crystal & space group & system & theory & atomic volume [A^3/atom] & experiment \\
\hline
BaAgP & P-6m2, No. 187 & - & DFT (PBEsol) & 25.1 & BaAgP (P63/mmc): volume 25.76 Å³/atom (diffraction) \\
ScNbO4 (scandium niobate) & I41/a, No. 88 & - & DFT (PBEsol) & 10.7 & - \\
chalcopyrite AgFeSe2 & - & - & HSEsol & 23.6 & - \\
Ba2ZnGe & Amm2, No. 38 & - & DFT (PBEsol) & 32.4 & - \\
MgSb4O8 & P-1, No. 2 & - & r2SCAN+D3(BJ)-ATM & 14.2 & - \\
Sc2RuPd & Fm-3m, No. 225 & - & PET-OMat-S (machine-learned potential) & 17.2 & - \\
MgHfSb & P4/nmm, No. 129 & - & MS-B86bl & 22.7 & - \\
ordered W0.5Mo0.5S2 & P-6m2, No. 187 & -3% uniaxial strain along [11-20] & rev-vdW-DF2 & 17.6 & - \\
SrZnPd2Ga & I-4m2 & - & DFT (PBEsol) & 19.6 & - \\
Y2ZnGa & Immm, No. 71 & - & DFT (PBEsol) & 21.9 & - \\
InGa3As2Sb2 & R3m, No. 160 & +3% biaxial strain in the (11-20) plane & DFT (r2SCAN) & 28.4 & - \\
Hf2TiS2Se4 & C2/m & - & r2SCAN+D3(BJ) & 23.2 & - \\
Ti3GaC & Cmcm, No. 63 & -1.6% uniaxial strain along [001] & MACE-MPA-0 (machine-learned potential) & 14.0 & - \\
MgLa2SiO6 & I4/m, No. 87 & -2.4% biaxial strain in the (001) plane & DFT (r2SCAN) & 10.7 & - \\
wurtzite gallium nitride & P63mc, No. 186 & - & PET-MAD-S 1.6 (machine-learned potential) & 11.4 & volume 11.52 Å³/atom (diffraction) \\
Mg2ScZn & F-43m, No. 216 & - & MS2 & 19.5 & - \\